Calculated properties

Y5Cu2O4(OH)2Se2S2 in R-3m by r²SCAN+D4 -> volume per atom 15.8 Å³/atom
TiFe3Co2N in P4/mmm by r²SCAN -> volume per atom 11.3 Å³/atom
Ag4CdO5 in I4/m by r²SCAN -> volume per atom 12.4 Å³/atom
HgMnTe3O12 in R-3 by r²SCAN+U -> volume per atom 11.8 Å³/atom
ZnO in I-43m by HSE -> volume per atom 15.0 Å³/atom [measured: ZnO (P63mc): volume = 11.90 Å³/atom (293 K, diffraction)]
CaZn2As2 in P-3m1 by r²SCAN+rVV10 -> volume per atom 20.5 Å³/atom [measured: volume = 21.03 Å³/atom (diffraction)]
BaPdAs in P213 by r²SCAN -> volume per atom 26.0 Å³/atom
Ho5Th3Os2Al2 in F-43m by r²SCAN -> volume per atom 25.6 Å³/atom